First-principles data

1. hexagonal Sn2CuAu (P-6m2, No. 187): PBEsol lowest zone-center optical phonon frequency (negative if imaginary) 49.15 cm⁻¹
2. monoclinic GaIn3N4 (Cm, No. 8), (0 1 0) face, 8.7 Å thick film: r2SCAN ionisation energy 5.55 eV
3. orthorhombic ZnMgGeO4 (Imma, No. 74): PBEsol unit-cell edge length a 5.881 Å, lattice parameter b 5.892 Å, unit-cell parameter c 8.544 Å
4. rhombohedral Zr2Hf2C3N (R-3m, No. 166), (11-20) face, 4.9 Å thick film: LDA (remark: doubtful: it includes the strain energy of another functional's geometry) γ_surf 3.97 J m⁻²
5. tetragonal GaIn3Te4 (I-42m, No. 121): PBEsol volume per atom 29.6 Å3/atom
6. KNa3Ga6 (I4mm): LDA volume per atom 22.9 Å3/atom
7. HgIn2, (100) film, about 9 Å thick: LDA work function 4.28 eV
8. orthorhombic MoWO6 (Amm2, No. 38), 2D form, 1 layer thick: PBE (remark: doubtful) ionisation energy 8.72 eV
9. cubic AuRb (Pm-3m, No. 221): r2SCAN unit-cell edge length a 4.099 Å; vs experimental value: a = 4.098 Å (single crystal, single-crystal structure refinement)
10. hexagonal SiGe (P-6m2, No. 187), Sb at the Ge position, doped at 1 in 18, biaxially strained by +0.8% in the (0001) plane: PBEsol unit-cell edge length a 3.938 Å, unit-cell parameter c 6.461 Å, average nearest-neighbor distance at the 4-coordinate dopant site 2.600 Å, relative variation of the volume per atom 0.560 %
11. orthorhombic Ni2GeSi (Pmn2_1, No. 31), (0 1 0) face, 15.7 Å thick film: PBEsol ⟨dNN⟩ 2.299 Å, height difference between the highest and lowest nuclei in the film 14.86 Å, minimum atomic pair distance r_min 2.243 Å
12. Ce2BiO2 (I4/mmm), (101) surface, 3.8 Å film: PBEsol (remark: doubtful) N(E) within ~0.2 eV of EF 2.165 states/eV per atom
13. monoclinic Ti3LaSi4 (Pm, No. 6), neutral missing Si atom (site 3 of 4), 32-atom host supercell, chemical potentials taken from the elemental phases: PET-OMat-S (machine-learned potential) E_form 2.67 eV
14. GeSi2 (P3m1), neutral Si vacancy (site 3 of 8), 36-atom cell, Si-rich: PET-OMAD-S (machine-learned potential) E_form 2.64 eV
15. B2 MnNi: revPBE total magnetic moment per atom 2.19 μ_B/atom
16. monoclinic MoWP3As (Cm, No. 8): r2SCAN N(E) within ~0.4 eV of EF 0.330 states/eV per atom
17. tetragonal Au2Ti (I4/mmm, No. 139), vanadium at the Ti position, substituted fraction x = 1/9: PBEsol N(E) within ~0.4 eV of EF 0.710 states/eV per atom, spin polarization near EF 24.56 %, net spin magnetisation per cell 3.78 μ_B, maximum local spin moment 1.830 μ_B
18. Fe (Fm-3m), (001) surface, 13.6 Å film: PBEsol (remark: doubtful) ⟨dNN⟩ 2.406 Å, height difference between the highest and lowest nuclei in the film 12.64 Å, minimum atomic pair distance r_min 2.406 Å
19. TiO2(B): LDA minimum atomic pair distance r_min 1.758 Å
20. SnPbTl2Te4, (100)-oriented film, thickness ≈ 7 Å, indexed as {0001} in the underlying hexagonal cell, Cs substituted for the outermost Tl: PBEsol ⟨dNN⟩ 3.123 Å, out-of-plane distance between the outermost atoms 7.903 Å, first-neighbor distance from a substitutional site to the film's host atoms 3.483 Å
21. rhombohedral NaNCO (R3m, No. 160), neutral missing Na atom, 52-atom supercell: r2SCANh theoretical max. energy gap near EF 5.527 eV, theoretical energy separation between the highest filled and lowest empty states 0.000 eV, net spin magnetisation per cell 1 μ_B, maximum local spin moment 0.045 μ_B
22. orthorhombic NiPdFe (Imm2, No. 44), (0 1 0) face, 7.0 Å thick film: PBEsol N(E) within ~0.2 eV of EF 1.161 states/eV per atom, spin polarization near EF -72.03 %, maximum local spin moment 3.039 μ_B
23. NiSi2 (Fm-3m), neutral N interstitial, 24-atom cell: PBEsol largest host-atom relaxation distance 0.323 Å
24. tetragonal Cd3F2Br4 (I4/mmm, No. 139), (1 0 0) face, 11.9 Å thick film: PBEsol γ_surf 0.14 J m⁻²